HSE gives substitutional P on the S site (P(S)) (site 5 of 7) in Cd5Zn3S7Se (space group P3m1) (1 in 21) (remark: doubtful: the run may have ended in a false, metastable or unconverged electronic or spin state) a calculated largest energy gap near the Fermi level of 1.781 eV, a cell spin magnetic moment of 0.000 μ_B and a maximum local spin moment of 0.108 μ_B.

r²SCAN+rVV10 gives Zr3N4 (space group R-3m) a calculated largest energy gap near the Fermi level of 1.353 eV and a calculated E_LUMO − E_HOMO of 1.353 eV. In experiments on Zr3N4 (cubic Th3P4 type, I-43d), the band gap is 1.6 eV (direct; spectroscopy combined with theory, soft X-ray spectroscopy).

evGW0@PBEsol predicts that Cd8SSeTe6 (space group Cm) has a calculated largest energy gap near the Fermi level of 0.885 eV and a calculated E_LUMO − E_HOMO of 0.885 eV.

HSE gives Mg2Zn3S4Se (space group I-4m2) a calculated largest energy gap near the Fermi level of 3.472 eV and a calculated E_LUMO − E_HOMO of 3.472 eV.

r²SCAN+D3(BJ) gives substitutional Br on the Cl site (Br(Cl)) (site 2 of 3) in Cs5Nb2S4Cl9 (space group Immm) (1 in 18) a calculated largest energy gap near the Fermi level of 2.070 eV and a calculated E_LUMO − E_HOMO of 2.070 eV.

LC-ωPBE gives Hf2GeSiO8 (space group Cmmm) a calculated largest energy gap near the Fermi level of 8.944 eV and a calculated E_LUMO − E_HOMO of 8.944 eV.

GAM predicts that substitutional Se on the As site (Se(As)) (site 2 of 2) in InGa2P2As (space group P3m1) (1 in 6) has a calculated largest energy gap near the Fermi level of 0.476 eV and a calculated E_LUMO − E_HOMO of 0.000 eV.

r²SCAN predicts that ZnInAsTe (space group R3m) has a calculated largest energy gap near the Fermi level of 0.618 eV and a calculated E_LUMO − E_HOMO of 0.618 eV.

HSE predicts that Pb4S3Se (space group Pmm2) has a calculated largest energy gap near the Fermi level of 0.908 eV and a calculated E_LUMO − E_HOMO of 0.908 eV.

HSE gives substitutional Hg on the Ag site (Hg(Ag)) in Sr2AgO2Br (space group R-3m) (1 in 4) a calculated largest energy gap near the Fermi level of 1.994 eV, a calculated E_LUMO − E_HOMO of 1.264 eV, a cell spin magnetic moment of 1 μ_B and a maximum local spin moment of 0.255 μ_B.

GGA-PBEsol predicts that substitutional Ru on the Ga site (Ru(Ga)) in GaS (space group R-3m) (1 in 14) (remark: doubtful) has a calculated largest energy gap near the Fermi level of 0.292 eV. In the lab, GaS (3-layer polytype, R-3m) shows a band gap of 2.55 eV (film, room-temperature photoluminescence).

HSE gives Nb4SnSe8 (space group F-43m) a calculated largest energy gap near the Fermi level of 0.469 eV and a calculated E_LUMO − E_HOMO of 0.000 eV.

HSE predicts that ScGaAlN3 (space group Cmc2_1) has a calculated largest energy gap near the Fermi level of 4.222 eV and a calculated E_LUMO − E_HOMO of 4.222 eV.

HSE predicts that substitutional Hg on the Ga site (Hg(Ga)) (site 3 of 4) in Ga4Al4NP7 (space group P1) (1 in 8) has a calculated largest energy gap near the Fermi level of 1.618 eV and a calculated E_LUMO − E_HOMO of 0.000 eV.

HSE predicts that neutral antisite Sn on the Pb sublattice (Sn(Pb)) (site 1 of 2) in Pb3Sn3S4Se2 (space group P-1) (36-atom cell) (remark: doubtful: the cells may differ in a second way, such as a distortion that only some of them made, so their differences needn't come from the stated change) has a calculated largest energy gap near the Fermi level of 0.344 eV and a calculated E_LUMO − E_HOMO of 0.344 eV.

HSE predicts that the neutral O vacancy (Vac(O)) (site 3 of 4) in MgV3O4F4 (space group Pm) (24-atom cell) has a calculated largest energy gap near the Fermi level of 0.990 eV, a calculated E_LUMO − E_HOMO of 0.990 eV, a cell spin magnetic moment of 12 μ_B and a maximum local spin moment of 2.099 μ_B.

vdW-DF predicts that Ba2Ta2O7 (space group C2/m) has a calculated largest energy gap near the Fermi level of 4.289 eV and a calculated E_LUMO − E_HOMO of 4.289 eV.

evGW0@PBEsol gives neutral antisite Ge on the Pb sublattice (Ge(Pb)) in PbGe2Br6 (space group R-3m) (36-atom cell) (remark: doubtful: the cells may differ in a second way, such as a distortion that only some of them made, so their differences needn't come from the stated change) a calculated largest energy gap near the Fermi level of 3.223 eV and a calculated E_LUMO − E_HOMO of 3.223 eV.

HSE gives substitutional Se on the S site (Se(S)) (next to 1 Cu and 2 Pt) in CuPtBiS3 (space group P2_12_12_1) (1 in 24) (remark: doubtful: the cell isn't fully relaxed) a calculated largest energy gap near the Fermi level of 1.431 eV and a calculated E_LUMO − E_HOMO of 1.431 eV.

MS-PBEl predicts that ZnTe (space group F-43m) has a calculated largest energy gap near the Fermi level of 1.365 eV and a calculated E_LUMO − E_HOMO of 1.365 eV. In the lab, it shows a band gap of 2.3 eV (zincblende).

LDA gives Sb substituting for Si in SrCu2SiS4 (space group I-42m) (1 in 4) a calculated largest energy gap near the Fermi level of 0.626 eV and a calculated E_LUMO − E_HOMO of 0.000 eV. In the lab, undoped SrCu2SiS4 (trigonal) shows a band gap of 3.4 eV.

HSE predicts that a neutral H interstitial defect (H(i)) in Li2CaHfF8 (space group I-4) (24-atom cell) has a calculated largest energy gap near the Fermi level of 5.182 eV, a calculated E_LUMO − E_HOMO of 5.182 eV and a cell spin magnetic moment of 1 μ_B.

HSE predicts that substitutional Ag on the Al site (Ag(Al)) in zinc-blende AlN (1 in 27) (remark: doubtful: the run may have ended in a false, metastable or unconverged electronic or spin state) has a calculated largest energy gap near the Fermi level of 2.561 eV and a calculated E_LUMO − E_HOMO of 0.000 eV. Experimentally, undoped AlN (zincblende, F-43m) has a band gap of 5.34 eV.

HSE predicts that substitutional Se on the Cl site (Se(Cl)) in Tl2TiFCl4 (space group P4/mmm) (1 in 16) has a calculated largest energy gap near the Fermi level of 2.023 eV, a calculated E_LUMO − E_HOMO of 2.023 eV, a cell spin magnetic moment of 3 μ_B and a maximum local spin moment of 0.757 μ_B.